First-principles data

AuTaO₃ (space group R3̄c, No. 167) | PBEsol | elastic tensor component C13 192.1 GPa | elastic tensor component C33 283.7 GPa | elastic tensor component C44 87.98 GPa | VRH Poisson's ratio 0.374 | polycrystalline longitudinal sound velocity 5.115 km/s | S-wave velocity of the polycrystalline material 2.292 km/s
Ti3Mo2Si2C7 (space group R3m), -0.75% biaxial strain in the (0001) plane | r2SCAN+rVV10 | mean atomic volume 12.1 A^3/atom
Sc₂O₃ (space group P6₃/mmc, No. 194) | BLYP | heat of formation -3.79 eV/atom; vs experimental value: Sc2O3 (Ia-3): formation enthalpy = -1906.7 kJ/mol (298 K)
ReO3-type AlF₃ | LDA | mean atomic volume 11.3 A^3/atom; vs experimental value: AlF3 (R-3c): volume = 10.92 Å³/atom (diffraction)
Cs₄Pt₂S₂TeSe (space group Cm, No. 8) | PET-OMAD-S (machine-learned potential) | wavenumber of the lowest-lying optical phonon at the Brillouin zone centre (negative if imaginary) 37.50 1/cm
Nb₂Pt (space group I4/mcm, No. 140) | PET-OMat-S (machine-learned potential) | mean atomic volume 17.8 A^3/atom
Ag₂InGaTe₄ (space group I4̄, No. 82) | GW (G₀W₀@HSE06) | calculated Eg^dir 1.344 eV; vs experimental value: AgGa0.5In0.5Te2 (alloy, I-42d): band gap = 1.16 eV (film, 295 K, optical absorption edge)
Ba₄Ag₂AsP (space group P2/m, No. 10) | PBEsol | arithmetic mean of the Voigt and Reuss shear moduli 12.11 GPa | VRH Young's modulus 30.99 GPa | VRH Poisson's ratio 0.280 | polycrystalline longitudinal sound velocity 2.858 km/s | S-wave velocity of the polycrystalline material 1.580 km/s
NbCu₂ (space group P6/mmm, No. 191) | AM05+SOC | calculated energy band gap 0.00 eV
Ag₂HgSiSe₃Te (space group Cm, No. 8) | HSE06 | mean atomic volume 27.4 A^3/atom
ZrSn₂N₄ (space group R3m, No. 160) | AK13 | hole conductivity effective mass (directional harmonic mean) 1.531 m0
RbMgH₂F (space group P4/mmm, No. 123) | WC | elastic tensor component C13 24.40 GPa | elastic tensor component C33 104.2 GPa | elastic tensor component C44 40.73 GPa | VRH Poisson's ratio 0.174 | polycrystalline longitudinal sound velocity 5.331 km/s | S-wave velocity of the polycrystalline material 3.349 km/s
calcite-type MgCO₃, ε_[11̄00] = -3%, uniaxial | PET-OMat-S+D3(BJ) (machine-learned potential) | average lattice thermal conductivity at 300 K 17.93 W/m·K | lattice thermal conductivity perpendicular to the c axis at 300 K 17.94 W/m·K | κL,c(300 K) 17.91 W/m·K | average κL at 300 K (isotopically pure) 18.29 W/m·K; vs experimental value: unstrained MgCO3 (magnesite, R-3c): thermal conductivity = 5.83 W/(m K) (polycrystal, 298 K, average over crystal orientations), thermal conductivity = 5.83 W/(m K), thermal conductivity = 5.83 W/(m K) (polycrystal, 298 K)
δ-WN | vdW-DF3-opt2 | mean atomic volume 10.2 A^3/atom; vs experimental value: volume = 10.23 Å³/atom (diffraction)
InGa₂N₃ (space group P3m1, No. 156) | PBEsol | heat of formation -0.32 eV/atom
CaZn₂Ga₂ (space group Fmmm, No. 69) | PET-OMAD-S (machine-learned potential) | mean atomic volume 18.4 A^3/atom
Ca₃Tl₃Se₂SCl₃ (space group Cm, No. 8) | HSE06 (remark: doubtful: it includes the strain energy of another functional's geometry) | energy relative to the composition-weighted average of CaTlSeCl and CaTlSCl in their R3m forms -0.279 meV per atom
Al₂GeS (space group I4̄2d, No. 122) | PET-OMAD-S (machine-learned potential) | bulk modulus K 63 GPa
MgScNiCu (space group F4̄3m, No. 216) | LDA | mean atomic volume 14.4 A^3/atom
InGa3As4 (space group Pm) | HSE06 | mass density 5.335 g cm⁻³ | average distance from each atom to its closest neighbor 2.478 Å | unit-cell parameter a 6.722 Å | cell length b 4.078 Å | c 7.082 Å | lattice angle β of the conventional cell 90.00 °
B19 TiPt, under biaxial strain of +2% in the (001) plane | r²SCAN | wavenumber of the lowest-lying optical phonon at the Brillouin zone centre (negative if imaginary) 65.21 1/cm
VWP2 (space group Imm2) | PET-MAD-S 1.6 (machine-learned potential) | bulk modulus K 200 GPa
Ba₂La₂NaAgS₆ (space group Amm2, No. 38) | BLYP | hole conductivity effective mass (directional harmonic mean) 0.818 m0
KRb₃Ge₂As₄ (space group Cm, No. 8) | AM05 | hole conductivity effective mass (directional harmonic mean) 0.978 m0